DFT results

At the r²SCAN level, SiO2 [C2221] shows a unit cell dimension a of 4.933 Å, a unit-cell parameter b of 8.820 Å, a c lattice constant of 8.209 Å, a density ρ of 2.235 g/cm^3 and a mean distance to the closest neighbouring atom of 1.607 Å. Experimentally, it has a = 5.034, b = 8.755, c = 8.212 Å (diffraction, on the paper's own axes) and a density of 2.26 g/cm³ (α-tridymite, natural mineral).
According to GGA-PBEsol, CaO2 [Cmcm] has a unit cell dimension a of 4.515 Å, a unit-cell parameter b of 8.113 Å, a c lattice constant of 4.538 Å, a density ρ of 2.880 g/cm^3 and a mean distance to the closest neighbouring atom of 1.777 Å. In the lab, CaO2 (I4/mmm) shows a density of 3.23 g/cm³.
At the r²SCAN level, In2SnPb [I-4m2] (+2% uniaxial strain along [010]) shows a unit cell dimension a of 5.037 Å, a c lattice constant of 8.874 Å, a density ρ of 8.197 g/cm^3, a mean distance to the closest neighbouring atom of 3.356 Å, a shortest In–X distance (X in the first shell) of 3.356 Å and a largest In–ligand distance in the first coordination shell of 3.615 Å.
At the r²SCAN level, AlTlBi2 [I-42d] shows a unit cell dimension a of 6.640 Å, a c lattice constant of 13.21 Å, a density ρ of 7.403 g/cm^3 and a mean distance to the closest neighbouring atom of 2.820 Å.
At the r²SCAN+D3(BJ) level, BiSbSeTe2 [P2/m] shows a unit cell dimension a of 7.372 Å, a unit-cell parameter b of 4.246 Å, a c lattice constant of 10.51 Å, a density ρ of 6.903 g/cm^3, a mean distance to the closest neighbouring atom of 2.999 Å and an angle β between the conventional lattice vectors a and c of 103.6 deg.
According to r²SCAN, alpha-Si3N4 [P31c] ((11-20)-plane biaxial strain: +3%) has a unit cell dimension a of 7.893 Å, a c lattice constant of 5.788 Å, a density ρ of 3.059 g/cm^3, a mean distance to the closest neighbouring atom of 1.745 Å, a shortest N–X distance (X in the first shell) of 1.736 Å and a largest N–ligand distance in the first coordination shell of 1.783 Å. In experiments on unstrained Si3N4 (α, P31c), a = 7.748 Å (X-ray diffraction) and the density is 3.18 g/cm³ (x-ray diffraction).
According to r²SCAN, HfO2 [Pca2_1] (+1% [100] uniaxial strain) has a unit cell dimension a of 5.299 Å, a unit-cell parameter b of 5.016 Å, a c lattice constant of 5.051 Å, a density ρ of 10.41 g/cm^3, a mean distance to the closest neighbouring atom of 2.058 Å and a shortest O–X distance (X in the first shell) of 2.030 Å. When unstrained HfO2 (phase not stated) is measured, the density is 10.2 g/cm³.
According to r²SCAN, GaAl3As4 [P-43m] has a unit cell dimension a of 5.675 Å, a density ρ of 4.091 g/cm^3 and a mean distance to the closest neighbouring atom of 2.457 Å.